vdW-DF-cx gives rocksalt barium oxide (Fm-3m, cubic) an elastic stiffness c33 of 140 GPa, an elastic stiffness c44 of 33.4 GPa and an elastic stiffness c66 of 33.4 GPa. Experiment gives it a C44 of 34 GPa (NaCl structure). DFT (PBEsol) predicts that trigonal Co4Nb2O9 (P-3c1, trigonal) has a ΔH_f of -1.60 eV/atom. DFT (PBEsol) predicts that hexagonal perovskite Ba5Nb4O15 has a lattice parameter a of 5.768 Å and a c-axis length of 11.726 Å. Experiment gives it a = 5.795, c = 11.788 Å (293 K, powder X-ray diffraction). HSEsol predicts that CdI2-type VCl2 (P-3m1) has a theoretical band-gap energy of 4.14 eV. rVV10 gives η-AuSn4 (Ccce, orthorhombic) a lattice parameter a of 6.649 Å, a b lattice parameter of 12.219 Å and a c-axis length of 6.706 Å. Measurements on it find a = 6.547, b = 11.757, c = 6.496 Å (X-ray diffraction, on the paper's own axes). HSE06 hybrid DFT predicts that cubic cesium silver bismuth bromide has a lattice parameter a of 11.409 Å. Measurements on Cs2AgBiBr6 (Fm-3m) find a = 11.271 Å (double perovskite). HSE06+D3 predicts that tetragonal scheelite bismuth vanadate has a ΔH_f of -1.95 eV/atom. SCAN predicts that B32 lithium aluminide has a cell volume per atom of 15.9 Å^3/atom. HISS gives IrS2 (Pnma) (on the r2SCAN structure) a theoretical smallest direct band-gap energy E_g,dir of 1.37 eV. Experiment gives it an optical gap of 0.9 eV (300 K, direct). BEEF-vdW, with its ensemble's spread predicts that aragonite-type barium carbonate has a ΔH_f of -2.33 eV/atom. In the lab, it shows a formation enthalpy of -1218.8 kJ/mol (298 K). r2SCAN0 predicts that C14 HfMn2 (P6_3/mmc, hexagonal) has a cell volume per atom of 18.7 Å^3/atom. As measured, it has a volume of 14.79 Å³/atom (diffraction). revPBE predicts that orthorhombic ClO3PbV (Pnma, orthorhombic) (remark: it relaxed far from the starting structure) has a cell volume per atom of 22.8 Å^3/atom. LAK gives cubic Cu2Mg (Fd-3m, cubic) a cell volume per atom of 14.7 Å^3/atom. Experiment gives it a volume of 14.42 Å³/atom (diffraction). r2SCAN+U, Reuss's bound at 300 K predicts that Al2Fe3O12Si3 garnet has a bulk modulus of 170 GPa. As measured, Al2Fe3O12Si3 (Ia-3d) has a bulk modulus of 176 GPa (garnet, 298 K, adiabatic). RPBE predicts that hexagonal AlSc2 (P6_3/mmc, hexagonal) has a net magnetization of 0.00 μB per atom. optB86b-vdW gives B2 IrLu a lattice parameter a of 3.332 Å. As measured, it has a = 3.332 Å (diffraction).